First-principles data

formula & symmetry & case & functional & remark & result & experiment \\
\hline
titanium niobium aluminum carbide (Ti3NbAl2C2) & P-6m2 & - & DFT-LDA & - & near-Fermi-level density of states (DOS, window half-width ≈ 0.4 eV) 0.369 states/eV per atom; relative energy E_rel (reference: P3m1 ordering) -0.222 meV atom⁻¹ & - \\
lutetium indium gallium oxide (Lu2InGaO6) & P-6m2 & - & RPBE & doubtful: it includes the strain energy of another functional's geometry & enthalpy of formation -2.50 eV per atom & - \\
silver indium telluride & R3m & biaxially strained by +1.6% in the (11-20) plane, cell otherwise fixed & PET-MAD-S 1.6 (machine-learned potential) & - & E_strain 4.239 meV atom⁻¹; average of the two in-plane principal stresses (tension taken as positive) 1.170 GPa & - \\
Mo5Al3 & I4/mcm & - & r2SCAN meta-GGA & - & enthalpy of formation -0.16 eV per atom & - \\
trigonal magnesium arsenide & - & - & PBEsol+SOC & - & G_VRH 25.94 GPa; isotropic Young's modulus in the Voigt–Reuss–Hill (VRH) scheme 67.45 GPa; elastic stiffness c11 100.9 GPa; elastic stiffness c12 48.03 GPa; elastic stiffness c13 29.43 GPa & - \\
lead mercury tin telluride (Pb4HgSnTe6) & P-3m1 & - & DFT (PBE) & - & enthalpy of formation -0.31 eV per atom & - \\
PbRu3O8 & C2/m & -3% uniaxial strain along [001], other dimensions held & DFT (PBE) & - & near-Fermi-level density of states (DOS, window half-width ≈ 0.4 eV) 0.594 states/eV per atom; E_strain 7.925 meV atom⁻¹; uniaxial normal stress (compression negative) -7.312 GPa & - \\
indium gallium aluminum sulfide (InGaAl2S6) & Cm & - & DFT (PBEsol) & - & enthalpy of formation -0.80 eV per atom & - \\
Y2OSe2 & - & freestanding sheet, at the lattice parameters of Bi2OSe2 & DFT (PBEsol) & - & ionization potential (IP) 4.81 eV & - \\
Ta & Fm-3m & - & MS2 & - & computed energy gap 0.00 eV & Ta (Im-3m): band gap 0 eV (a metal, no gap) \\
TaVN2 & P4/mmm & - & WC & - & average electron speed at the Fermi level 5.032 10⁵ m/s & - \\
GeBiGa3Te7 & P3m1 & - & rVV10 & - & lowest Γ-point phonon frequency excluding acoustic modes (imaginary reported as negative) -63.95 cm⁻¹ & - \\
molybdenum manganese boride (Mo4Mn2B) & Fd-3m & - & DFT (PBE) & - & enthalpy of formation -0.01 eV per atom & - \\
PbTiO3 & P4mm & +3.6% biaxial strain in the (001) plane & vdW-DF-C09 & without LO-TO splitting & ω_max(Γ) 548 cm⁻¹ & unstrained PbTiO3 (tetragonal, P4mm): highest zone-centre phonon 794 cm⁻¹ (single crystal, A1(LO3) mode, Raman) \\
HfZr3CN3 & Amm2 & uniaxial [001] strain of -1.2% & DFT (PBEsol) & - & lattice constant a 3.234 angstrom; length of lattice vector b 6.484 angstrom; cell parameter along the c axis 9.027 angstrom; density ρ 8.881 g/cm3; average distance from each atom to its closest neighbor 2.248 angstrom; shortest center-to-vertex distance in the N coordination polyhedron 2.239 angstrom & - \\
BiIn3O6 & R3 & +2.4% biaxial strain in the (11-20) plane, other dimensions held & PW91 & doubtful & hole effective mass (harmonic mean over directions) 2.618 m₀ & - \\
Sc2InAl2N5 & Immm & - & r2SCAN meta-GGA & - & longest Sc bond length in the first coordination shell 2.295 angstrom & - \\
aluminum indium gallium antimonide (AlInGa6Sb8) & F-43m & +3% isotropic strain within the (110) plane & PET-OMat-S (machine-learned potential) & - & E_strain 15.33 meV atom⁻¹; average of the two in-plane principal stresses (tension taken as positive) 2.546 GPa & - \\
CuAlSSe & R3m & - & DFT (PBE) & - & lowest Γ-point phonon frequency excluding acoustic modes (imaginary reported as negative) 55.20 cm⁻¹ & - \\
titanium vanadium silicide (TiVSi2) & Cmmm & - & PET-MAD-S 1.6 (machine-learned potential) & without LO-TO splitting & ω_max(Γ) 378 cm⁻¹ & - \\
scandium indium aluminum oxide (ScInAl2O6) & R3 & uniaxial [0001] strain of -3% & DFT (PBE) & - & computed energy gap 3.15 eV & - \\
titanium niobium vanadium silicide (Ti2NbVSi4) & Pmm2 & - & PET-OMat-S (machine-learned potential) & - & lowest Γ-point phonon frequency excluding acoustic modes (imaginary reported as negative) 25.27 cm⁻¹ & - \\
CdSnPSb & R3m & - & DFT (PBEsol) & - & lowest Γ-point phonon frequency excluding acoustic modes (imaginary reported as negative) 40.32 cm⁻¹ & - \\
La-Pd compound La7Pd3 & P63mc & - & DFT (PBE) & - & volume per atom 30.9 Å³ per atom & - \\